r²SCAN run on EuMg2Bi2 (space group P-3m1), +2.4% biaxial strain in the (0001) plane, other dimensions held finished: computed band gap E_g = 0.00 eV [experiment: unstrained EuMg2Bi2 (P-3m1): band gap 0.3 eV (powder, thermal gap from Arrhenius fit of intrinsic resistivity)]
PBE0 run on Ca3CTe (space group Pm-3m) finished: computed band gap E_g = 0.00 eV
HSE06@PBE run on magnesium iodide, 2D form, -1.6% uniaxial strain in its plane, at right angles to a shortest lattice vector finished: computed band gap E_g = 4.47 eV
WC run on ScLuTa2O8 (space group P2) finished: computed band gap E_g = 4.07 eV
LDA run on In4NSb3 (space group Amm2) finished: computed band gap E_g = 0.00 eV
GGA-PBE run on BeTiCTe (space group I212121) finished: computed band gap E_g = 0.00 eV
LDA (VWN) run on hexagonal boron nitride finished: computed band gap E_g = 3.36 eV [experiment: band gap 5.9 eV (hexagonal)]
GGA-PBE run on InBNSb (space group Pmm2) finished: computed band gap E_g = 0.00 eV
PBE0 run on ScInGa2O6 (space group P-3m1) finished: computed band gap E_g = 4.54 eV
LDA run on CaSnHf2O6 (space group P4/mmm), at 2 GPa finished: computed band gap E_g = 2.81 eV
RPBE run on ZrTi3N4 (space group Pm-3m), +1% uniaxial strain along [001] finished: computed band gap E_g = 0.00 eV
AM05 run on O3-NaScO2, +3% biaxial strain in the (0001) plane, other dimensions held finished: computed band gap E_g = 4.05 eV
revPBE+D3(BJ) run on ordered Mg0.5Zn0.5O (space group P-6m2), +1.6% uniaxial strain along [0001], other dimensions held finished: computed band gap E_g = 1.49 eV [experiment: Mg0.5Zn0.5O (alloy): band gap 4.5 eV (film)]
HSE06@PBE run on ordered Hf0.5Zr0.5O2 (space group P2_1/m), -1% biaxial strain in the (001) plane finished: computed band gap E_g = 6.25 eV
LDA run on Bi2Sb2S3Te3 (space group Cm), +2% biaxial strain in the (010) plane, other dimensions held finished: computed band gap E_g = 0.53 eV
r²SCAN+rVV10 run on RuGe (space group Pm-3m) finished: computed band gap E_g = 0.00 eV [experiment: RuGe (B20 cubic, P213): band gap 0.15 eV (ceramic, electrical resistivity)]
LDA run on NbTi2VS8 (space group P2/m) finished: computed band gap E_g = 0.00 eV
HSE06@PBE run on LiNbO3-type ZnGeO3 (space group R3c), +2% biaxial strain in the (0001) plane finished: computed band gap E_g = 3.21 eV
GGA-PBEsol run on GaB5P6 (space group Cm), +1.5% biaxial strain in the (001) plane, other dimensions held (remark: doubtful: the gap is so narrow that the bands may be crossed or inverted) finished: computed band gap E_g = 0.11 eV
LDA run on ordered Al0.25In0.75As (space group P-43m) finished: computed band gap E_g = 0.24 eV
HSE run on CuAu-ordered InGaP2 (space group P-4m2) finished: computed band gap E_g = 1.87 eV [experiment: Ga0.5In0.5P (alloy, F-43m): band gap 1.85 eV (direct)]
GGA-PBEsol run on ordered Zr0.5Ti0.5Sn (space group Pmn2_1), -0.75% biaxial strain in the (010) plane finished: computed band gap E_g = 0.00 eV
HSE run on BiSb3Se2Te4, 2D form, +0.8% uniaxial strain in its plane, at right angles to a shortest lattice vector finished: computed band gap E_g = 1.01 eV
HSE run on HgGeSb2Te5 (space group P3m1) finished: computed band gap E_g = 0.00 eV